According to r2SCAN+rVV10, the (21-30) surface of LiBeP in P63mc (remark: perhaps lowered by a distortion) has a specific surface energy of 1.11 J/m^2.
At the HSE06 level, CuCdGe3As5 in P1, #1 (temperature: 300) (remark: k-mesh untested) shows a lattice contribution to the thermal conductivity at 300 K, maximum over all directions (Boltzmann transport, HSE06) of 8.46 W m⁻¹ K⁻¹, a HSE06-BTE average κ_lat at 300 K with no isotope scattering of 8.08 W m⁻¹ K⁻¹, a phonon thermal conductivity along a at 300 K from the BTE with HSE06 force constants of 7.99 W m⁻¹ K⁻¹, a lattice thermal conductivity along the b axis at 300 K from the Boltzmann transport equation with HSE06 of 8.16 W m⁻¹ K⁻¹ and a HSE06 κph(300 K) along the crystallographic c axis from the Peierls–Boltzmann equation of 7.87 W m⁻¹ K⁻¹.
According to r2SCAN+rVV10, from the optical spectrum, CuHf4S8 in F-43m, #216 has an ωp,intra of 2.66 eV.
According to r2SCAN, ScNb4C4N in I4/mmm, #139 has a density of 7.06 g/cm3, a ΔE vs. competing phases of 25 meV per atom, an atomization energy per atom of 7.43 eV atom⁻¹ and a density of states at the Fermi level of 0.32 per eV per atom.
At the r2SCAN level, BaYbHf2O6 in Pmn2_1, #31 (temperature: 300) shows a largest eigenvalue of κ_lat (r2SCAN, phonon BTE, T = 300 K) of 4.00 W m⁻¹ K⁻¹, an isotropic average of the lattice thermal conductivity tensor at 300 K without isotopic disorder (phonon Boltzmann equation, r2SCAN meta-GGA) of 3.83 W m⁻¹ K⁻¹, a Γ_4ph/Γ_total of heat-carrying phonons at 300 K (r2SCAN, BTE) of 5.8 %, a phonon mean free path at which the normalized cumulative κL reaches 0.5 (BTE with r2SCAN, T = 300 K) of 37.0 nm, a κ_lat along the a axis at 300 K from the phonon Boltzmann equation in r2SCAN of 4.00 W m⁻¹ K⁻¹ and a r2SCAN lattice thermal conductivity κL in the b direction at 300 K from the phonon Boltzmann equation of 3.79 W m⁻¹ K⁻¹.
According to r2SCAN, a (100)-oriented surface of Ni5Si3 in Amm2, #38 (non-spin-polarized) has a workfunction of 4.70 eV.
According to r2SCAN+U, with HSE06's ε∞, nickel tantalate in Pbcn, #60 has a top of the phonon spectrum at Γ with the LO–TO correction applied of 889 cm⁻¹ and a refractive index for light polarised along the slowest principal axis of 2.18.
At the r2SCAN+rVV10 level, tin(II) telluride in P6_3mc, #186 shows a magnetic moment per atom of 0.00 Bohr magnetons per atom.
According to HSE06, Zn4In2As3I5 in Amm2, #38 has a calculated Eg^dir of 2.04 eV.
According to r2SCAN+rVV10, Hg4As6O11 in C2/c, #15 has a mean atomic volume of 19.1 Å³/atom.
At the PBEsol level, a (10-12)-oriented surface of MgHfO2 in P6_3/mmc, #194 shows a specific surface energy of 1.44 J/m^2.
At the r2SCAN level, Pd5Ag3Au4 in P-4m2, #115 shows a ΔE vs. competing phases of -5 meV per atom.
At the r2SCAN+U level, Bi4Ni4O11 in Pnma, #62 shows a modulus of elasticity in shear of 54.2 GPa and a Young's modulus of elasticity of 138 GPa.
At the r2SCAN level, Ru2OsGa3Al3 in P4/nmm, #129 shows a magnetic moment per atom of 0.00 Bohr magnetons per atom.
At the HSE06 level, Th3As4 in P4/nmm, #129 shows a magnetic moment per atom of 0.00 Bohr magnetons per atom.
At the HSE06 level, Rb4Pt3S5 in Fmmm, #69 (temperature: 300) shows a lattice contribution to the thermal conductivity at 300 K, maximum over all directions (Boltzmann transport, HSE06) of 1.59 W m⁻¹ K⁻¹, a HSE06-BTE average κ_lat at 300 K with no isotope scattering of 0.92 W m⁻¹ K⁻¹, a 4-phonon scattering normalised by total scattering for heat-transporting modes at 300 K (phonon Boltzmann equation, HSE06 hybrid DFT) of 16.0 %, a phonon mean free path at which the normalized cumulative κL reaches 0.5 (BTE with HSE06, T = 300 K) of 6.5 nm, a phonon thermal conductivity along a at 300 K from the BTE with HSE06 force constants of 0.72 W m⁻¹ K⁻¹ and a lattice thermal conductivity along the b axis at 300 K from the Boltzmann transport equation with HSE06 of 1.59 W m⁻¹ K⁻¹.
Measurements on Zn2TiO4 (Fd-3m) find a formation enthalpy of -1650 kJ/mol (298 K, experimental value quoted from Kubaschewski's tables). According to r2SCANh, Zn2TiO4 in Imma has a formation enthalpy of -2.38 eV atom⁻¹.
At the r2SCAN+rVV10 level, (SF3)(BF4) in R3 shows a modulus of elasticity in shear of 3 GPa and a Young's modulus of elasticity of 8 GPa.
According to r2SCAN+rVV10, In4GeAs3 in I-42m has a compression modulus of 56 GPa.
At the strained cells' stresses (r2SCAN+rVV10) level, cinnabar mercury telluride in P3_121, #152 (temperature: 300, bands: hse06, carriers: electrons, doping: 19) shows a longitudinal modulus used as AMSET input of 43 GPa.
According to r2SCAN, for the best-conducting or the mean polarisation, δ-NiIn in Pm-3m, #221 (remark: above a zero of ε1 at 1.66 eV that is too damped to count) has a lowest plasmon energy ħω_p (highest-conductivity or averaged polarization) of 12.29 eV.
According to r2SCAN, TiPdPb in I-4c2, #120 has a modulus of elasticity in shear of 24 GPa and a Young's modulus of elasticity of 66 GPa.
According to perturbation theory (r2SCAN), pyrite-type magnesium ditelluride in Pa-3, #205 (temperature: 600, bands: hse06, carriers: electrons, doping: 19) has an electronic relative permittivity εel provided to AMSET of 8.8.
At the r2SCAN+rVV10 level, MgHgO2 in R-3m, #166 shows a calculated bandgap energy of 2.30 eV.
According to r2SCAN+rVV10, a (100)-oriented surface of Cs2Au2Cd in Immm, #71 has a specific surface energy of 0.32 J/m^2.
At the PBEsol level, MoTe3O9 in P31c, #159 shows a calculated Eg^dir of 2.52 eV.
At the G0W0@r2SCAN level, Sc3HfN4 in P6_3/mmc, #194 shows a τe at 2 eV (G₀W₀) of 6.9 fs, an inelastic mean free path (IMFP) of 2 eV electrons from G₀W₀ of 2.7 nm, an inelastic mean free path (IMFP) of 5 eV electrons from G₀W₀ of 0.7 nm, a G0W0 quasiparticle lifetime of holes 2 eV below the Fermi level of 14.6 fs and an inelastic mean free path (IMFP) of 2 eV holes from G₀W₀ of 4.6 nm.
At the r2SCAN+rVV10 level, MgSb2Se2S2 in R-3m, #166 shows a density of 4.86 g/cm3 and an atomization energy per atom of 3.35 eV atom⁻¹.
According to r2SCAN+rVV10, Ag2MgSiSe4 in I-42m, #121 has a density of 4.89 g/cm3, a ΔE vs. competing phases of 55 meV per atom and an atomization energy per atom of 3.55 eV atom⁻¹.
At the r2SCAN+U level, Ba8Fe7GaSi4O28 in P2, #3 shows a density of 4.63 g/cm3 and a ΔE vs. competing phases of 30 meV per atom.
According to r2SCAN+DMFT at 600 K with no U on the anions, pyrochlore Lu2V2O7 has a photon energy at α = 5 × 10⁴ cm⁻¹ for an insulator in DMFT of 2.8 eV, an α_sol (200 nm film, DMFT) of 33 %, an absorption coefficient at a wavelength of 633 nm from dynamical mean-field theory of 1.2 per μm and a R(633 nm) from DMFT of 18 %.
At the r2SCAN+U level, Tl3Cu2V2O8 in P-1, #2 shows a density of 6.47 g/cm3.